Simulation summary

Compound & Symmetry & Case & Method & Atomic volume [Å3/atom] & observed \\
\hline
C & Fd-3m & -0.8% uniaxial strain along [001] & PBE+D4 & 6 & unstrained C (Fd-3m): volume 5.67 Å³/atom (diffraction) \\
half-Heusler InLiSi & - & - & DFT (PBEsol) & 20 & - \\
3R-copper indium oxide & - & external pressure of 3 GPa & PET-OMAD-S (machine-learned potential) & 13 & CuInO2 (R-3m) at ambient pressure: volume 13.60 Å³/atom (diffraction) \\
tetragonal Si$_{2}$N & P4$_{2}$/mnm, no. 136 & - & PET-OMAD-S (machine-learned potential) & 18 & - \\
Ca3NSb & Pm-3m & - & RPBE & 24 & volume 22.87 Å³/atom (diffraction) \\
δ-tungsten mononitride & P-6m2, no. 187 & - & DFT (PBEsol) & 10 & volume 10.23 Å³/atom (diffraction) \\
zinc-blende GaAs & F-43m & +1.5% biaxial strain in the (111) plane & MS2 & 23 & unstrained GaAs (F-43m): volume 22.59 Å³/atom (diffraction) \\
tetragonal titanium diantimonide & I4/mcm, no. 140 & biaxially strained by +1% in the (001) plane & DFT (PBEsol) & 21 & unstrained TiSb2 (I4/mcm): volume 21.51 Å³/atom (293 K, diffraction) \\
orthorhombic niobium(IV) carbide & Cmcm, no. 63 & - & RPBE & 13 & NbC (Fm-3m): volume 11.16 Å³/atom (diffraction) \\
Pt3Cd & Pm-3m & - & DFT (PBEsol) & 16 & - \\
hcp Zn & P63/mmc & +3% biaxial strain in the (11-20) plane & r2SCAN meta-GGA & 15 & unstrained Zn (P63/mmc): volume 15.21 Å³/atom (diffraction) \\
B1 silver monochloride & - & external pressure of 4 GPa & PBE+D3(BJ) & 20 & AgCl (Fm-3m) at ambient pressure: volume 21.33 Å³/atom (diffraction) \\
tetragonal Al$_{2}$PtRh & P4/mmm, no. 123 & - & PET-OMAD-S (machine-learned potential) & 14 & - \\
tetragonal Al$_{3}$Cu & I4/mmm, no. 139 & - & DFT (PBEsol) & 15 & - \\
gallium(III) antimonide-I & - & under uniaxial strain of -3% in the [001] direction & DFT (PBE) & 30 & - \\
tetragonal rubidium azide & P4/mmm, no. 123 & external pressure of 12 GPa & DFT-LDA & 14 & - \\
anti-La2O3-type Mg$_{3}$Sb$_{2}$ & - & biaxially strained by -1.5% in the (0001) plane & SevenNet-l3i5+D3(BJ) (machine-learned potential) & 25 & unstrained Mg3Sb2 (P-3m1): volume 26.18 Å³/atom (diffraction) \\
NaCl-type scandium monophosphide & - & - & DFT (PBEsol) & 18 & volume 18.74 Å³/atom (diffraction) \\
AgGaTe2 & I-42d & - & DFT (PBEsol) & 30 & volume 29.51 Å³/atom (diffraction) \\
trigonal ZnMgSSe & P3m1, no. 156 & external pressure of 1.5 GPa & DFT (PBEsol) & 22 & - \\
antifluorite dirubidium selenide & Fm-3m, no. 225 & biaxially strained by -2.25% in the (001) plane & DFT (PBEsol) & 41 & unstrained Rb2Se (Fm-3m): volume 42.97 Å³/atom (diffraction) \\
trigonal NbTaC & P3m1, no. 156 & - & r2SCAN meta-GGA & 14 & - \\
tetragonal LiKTe & P4/nmm, no. 129 & external pressure of 4 GPa & vdW-DF-C09 & 26 & LiKTe (P4/nmm) at ambient pressure: volume 30.12 Å³/atom (diffraction) \\
tetragonal VTi$_{2}$CN$_{2}$ & I4mm, no. 107 & - & DFT (PBEsol) & 9 & - \\
zinc-blende ZnS & - & - & DFT-LDA & 19 & volume 19.84 Å³/atom (diffraction) \\
wurtzite mercury(II) telluride & - & - & DFT (PBEsol) & 35 & HgTe (F-43m): volume 33.70 Å³/atom (diffraction) \\
alpha-germanium(II) telluride & R3m, no. 160 & under uniaxial strain of -3% in the [1-100] direction & SevenNet-l3i5 (machine-learned potential) & 28 & unstrained GeTe (Fm-3m): volume 27.16 Å³/atom (diffraction) \\
hexagonal PtIr$_{3}$ & P-6m2, no. 187 & - & PET-OMAD-S (machine-learned potential) & 14 & - \\
cubic PtZrGe & F-43m, no. 216 & under uniaxial strain of -2% in the [110] direction & SevenNet-l3i5 (machine-learned potential) & 20 & unstrained PtZrGe (Pnma): volume 16.91 Å³/atom (295 K, diffraction) \\
tetragonal AlCo$_{2}$Nb & P4/mmm, no. 123 & - & DFT (PBE) & 13 & - \\
NbTiMo & I4mm & - & r2SCAN meta-GGA & 17 & - \\
LaI3 & Fm-3m & - & DFT (PBEsol) & 33 & - \\